Simulation summary

r2SCAN+rVV10 run on TaMoAs2Cl2 (P-6m2), on the lattice of TaMoP2Cl2 finished: electronic density of states near the Fermi level (within about 0.2 eV) = 0.587 states/eV per atom
GFN1-xTB (tight binding) run on AlGaP2 (P3m1) finished: atomic volume = 21.9 A^3/atom
r2SCAN+rVV10 run on NbO2 (C2/m), ε_biax = -1.2% in the (100) plane finished: electronic density of states near the Fermi level (within about 0.4 eV) = 0.261 states/eV per atom
DFT (PBE) run on AlGaO3 (Cm) finished: mass per unit volume = 4.658 g/cm^3, mean nearest-neighbor separation = 1.843 angstrom, unit-cell parameter a = 12.19 angstrom, lattice parameter b = 3.011 angstrom, lattice constant c = 5.793 angstrom, angle between the a and c axes of the conventional cell = 103.9 °
PET-MAD-S 1.6 (machine-learned potential) run on N6Sc5Y (C2/m) finished: atomic volume = 11.9 A^3/atom
DFT (PBE) run on CdPbSeTe (P3m1) finished: average electron effective mass = 0.36 mₑ
PET-OMat-S (machine-learned potential) run on Pt3Ta (Pmmn) finished: atomic volume = 15.9 A^3/atom; vs measured: volume 15.39 Å³/atom (diffraction)
PET-OMat-S (machine-learned potential) run on fcc Ag, ε_[001] = -2%, uniaxial finished: atomic volume = 17.8 A^3/atom; vs measured: unstrained Ag (Fm-3m): volume 17.06 Å³/atom (diffraction)